Calculated properties

formula	space group	method	computed E_g [eV]	observed
NiMn2O8	P-3	HSE06	2.23	-
NiGa2O4	Imma	HSE06	3.59	NiGa2O4 (alloy, Fd-3m): band gap = 3.8 eV (film, spectroscopic ellipsometry)